When CsO3Cl (R3m) is measured, the formation enthalpy is -0.853 eV per atom (at 298 K). Within MACE-MPA-0 (machine-learned potential), CsO3Cl (Pnma) is found to have a formation enthalpy of -0.94 eV/atom.
Within DFT (PBEsol), Au<sub>4</sub>Co<sub>4</sub>YLaAs<sub>4</sub> (Pm) (uniaxial strain ∥ [100]: +2%) is found to have a lattice parameter along the a axis of 7.651 Å, a b lattice parameter of 3.726 Å, a c-axis length of 8.332 Å, a ρ<sub>calc</sub> of 10.92 g/cm3, a ⟨d<sub>NN</sub>⟩ of 2.499 Å and a min. La–1NN distance of 3.021 Å.